First-principles data

tetragonal Heusler Rh2FeSn was studied in vdW-DF2, where its energy of formation equals -0.1 eV per atom.

tetragonal barium tungstate was studied in BLYP, where its energy of formation equals -2.9 eV per atom. Measurements on BaWO4 (I41/a) find a formation enthalpy of -402 kcal/mol (298 K).

Within vdW-DF2, SbTeI (C2/m) is found to have an energy of formation of -0.2 eV per atom. Experiment gives SbTeI (C2/m) a formation enthalpy of -55.9 kJ/mol, or -0.193 eV per atom (at 298 K, by electromotive force measurements).

Within BLYP, monoclinic bismuth iron molybdate is found to have an energy of formation of -1.7 eV per atom.

Within PET-OMATPES (a learned potential that was trained on r²SCAN), at its own relaxed structure and not DFT's, Cr5B3 (I4/mcm) is found to have an energy of formation of -0.4 eV per atom. Measurements on it find a formation enthalpy of -248.9 kJ/mol (tetragonal, 298 K).

orthorhombic lithium thioindate was studied in DFT-HSE06, where its energy of formation equals -1.1 eV per atom.

Within vdW-DF3-opt2, RbSn2Br5 (I4/mcm) is found to have an energy of formation of -1.1 eV per atom.

Within vdW-DF3-opt2, TiOBr (Pmmn) is found to have an energy of formation of -2.3 eV per atom.

A15 Ti3Ir was studied in optB86b-vdW, where its energy of formation equals -0.6 eV per atom.

ferberite (iron tungstate) (P2/c) was studied in LAK, where its energy of formation equals -2.2 eV per atom. Measurements on it find a formation enthalpy of -274.1 kcal/mol (298 K).

Within BEEF-vdW, with its ensemble's spread, alpha-MgH2 (P42/mnm) is found to have an energy of formation of -0.2 eV per atom. In experiments on it, the formation enthalpy is -75.3 kJ/mol (rutile).

FeSi-type PdGa was studied in BEEF-vdW, with its ensemble's spread, where its energy of formation equals -0.6 eV per atom. In experiments on PdGa (P213), the formation enthalpy is -143 kJ/mol (give or take 0.024, by high-temperature direct synthesis calorimetry).

Within DFT-r2SCAN, fluorite-type lutetium dihydride (Fm-3m) is found to have an energy of formation of -0.8 eV per atom. Experimentally, it has a formation enthalpy of -0.716 eV/atom (from dissociation pressures).

A15 Cr3Ir was studied in DFT-PBEsol, where its energy of formation equals -0.1 eV per atom.

Within BLYP, FeB-type hafnium monosilicide (Pnma) is found to have an energy of formation of -0.6 eV per atom. In experiments on it, the formation enthalpy is -142.26 kJ/mol.

iron orthosilicate (Pnma) was studied in RPBE, where its energy of formation equals -1.5 eV per atom. Measurements on it find a formation enthalpy of -1479.9 kJ/mol (fayalite, 298 K).